Task: estimate the r²SCAN+D3(BJ) result for hexagonal CdSiN$_2$ [P-6m2].
Answer: volume 12.6 Å^3/atom

Q: What does PBE+D4 give for tetragonal Ag$_2$K$_3$Rb$_3$O$_2$ [P4mm]?
A: The volume is 33.3 Å^3/atom.

Q: What does PBEsol give for monoclinic ordered In$_{0.25}$Al$_{0.75}$As [P2/m] (under 7.5 GPa pressure)?
A: The volume is 17.9 Å^3/atom.

Task: estimate the PBE result for tetragonal Ni$_6$PtMn [P4/mmm].
Answer: volume 11.8 Å^3/atom

Task: estimate the PET-OMat-S (machine-learned potential) result for cubic perovskite RbPbCl3 [Pm-3m] (at 2 GPa).
Answer: volume 34.4 Å^3/atom

Task: estimate the MACE-MPA-0 (machine-learned potential) result for In5P3As2 [R3m].
Answer: volume 27.8 Å^3/atom

Task: estimate the PET-OMat-S (machine-learned potential) result for orthorhombic ZnHg$_2$Cd$_2$S$_5$ [Imm2].
Answer: volume 25.2 Å^3/atom

Task: estimate the PBEsol result for hexagonal titanium(IV) carbide (TiC) [P6$_3$/mmc].
Answer: volume 11.8 Å^3/atom
In the lab, TiC (Fm-3m) shows a volume of 10.13 Å³/atom (diffraction).

Task: estimate the PBEsol result for tetragonal AlZr$_2$N$_3$ [I4/mmm].
Answer: volume 10.9 Å^3/atom

Task: estimate the PET-MAD-S 1.6 (machine-learned potential) result for cubic AlPdZn$_2$ [F-43m].
Answer: volume 14.2 Å^3/atom

Task: estimate the PBEsol result for Nd2O2Se [P-3m1].
Answer: volume 18.4 Å^3/atom
Experiment gives Nd2O2Se (P-3m1) a volume of 19.12 Å³/atom (diffraction).

Q: What does CHGNet 0.3.0 (machine-learned potential) give for rhombohedral Al$_2$GaLuO$_6$ [R3]?
A: The volume is 10.2 Å^3/atom.

Q: What does Stillinger-Weber (force field) give for trigonal Zn$_4$S$_2$SeTe [P3m1]?
A: The volume is 22.9 Å^3/atom.

Q: What does PBEsol give for tetragonal In$_3$Te$_2$S [I4/mmm] (under 3 GPa pressure)?
A: The volume is 25.6 Å^3/atom.

Q: What does PET-OMat-S (machine-learned potential) give for orthorhombic CuCoSi$_2$ [Pmn2$_1$] (remark: doubtful: it relaxed to a cell whose proportions differ from the given one's by over 8%)?
A: The volume is 12.5 Å^3/atom.

Task: estimate the r²SCAN result for monoclinic ordered Si$_{0.25}$Ge$_{1.75}$Mo [Pm].
Answer: volume 15.5 Å^3/atom

Task: estimate the PBE result for orthorhombic Ti$_2$HfN$_3$ [Immm] (uniaxially strained by -2.4% along [100]).
Answer: volume 10.3 Å^3/atom

Q: What does PBE+D3(BJ) give for trigonal Al$_3$As$_2$Sb [P3m1]?
A: The volume is 24.8 Å^3/atom.

Q: What does LDA give for rhombohedral platinum monogermanide (PtGe) [R-3m]?
A: The volume is 20.3 Å^3/atom.
In experiments on PtGe (Pnma), the volume is 16.14 Å³/atom (diffraction).

Q: What does LDA give for hexagonal AsVSe$_4$ [P-6m2]?
A: The volume is 20.5 Å^3/atom.

Q: What does PBE give for trigonal GaAlCu$_2$O$_4$ [P-3m1]?
A: The volume is 10.8 Å^3/atom.

Task: estimate the PBE+U result for orthorhombic Cr$_2$Sr$_4$O$_7$ [Cmce].
Answer: volume 14.8 Å^3/atom

Task: estimate the PET-OMAD-S+D3(BJ) (machine-learned potential) result for Cs3CuO [P63/mmc] (-1% uniaxial strain along [1-100]).
Answer: volume 32.7 Å^3/atom

Q: What does PBEsol give for TaInS2 [P-6m2]?
A: The volume is 20.3 Å^3/atom.

Task: estimate the PBEsol result for tetragonal MnNb$_2$B$_2$ [P4/mbm] (FM spin arrangement).
Answer: volume 11.0 Å^3/atom

Q: What does PBE give for monoclinic SnSi$_2$CGe$_2$ [Cm] ((001) plane strained biaxially by -1.2%)?
A: The volume is 19.0 Å^3/atom.

Task: estimate the PBEsol result for orthorhombic ordered Hf$_{0.5}$Zr$_{0.5}$N [Amm2].
Answer: volume 11.6 Å^3/atom

Q: What does SevenNet-0 (machine-learned potential) give for tetragonal PdCo$_2$Mn [P4mm] (remark: doubtful: it relaxed to a cell whose proportions differ from the given one's by over 8%)?
A: The volume is 12.0 Å^3/atom.

Q: What does PBEsol give for rhombohedral SnHfO$_4$ [R-3m]?
A: The volume is 10.8 Å^3/atom.

Task: estimate the LDA result for tetragonal ordered Sn$_{0.5}$Si$_{0.5}$C [P-4m2] ((100) plane strained biaxially by -0.5%).
Answer: volume 12.5 Å^3/atom

Task: estimate the PET-OMat-S+D3(BJ) (machine-learned potential) result for w-boron nitride.
Answer: volume 5.9 Å^3/atom
Experiment gives BN (F-43m) a volume of 5.91 Å³/atom (diffraction).

Q: What does PET-OMAD-S (machine-learned potential) give for rhombohedral TiSiC$_2$ [R3m] (uniaxially strained by +1.2% along [0001])?
A: The volume is 11.7 Å^3/atom.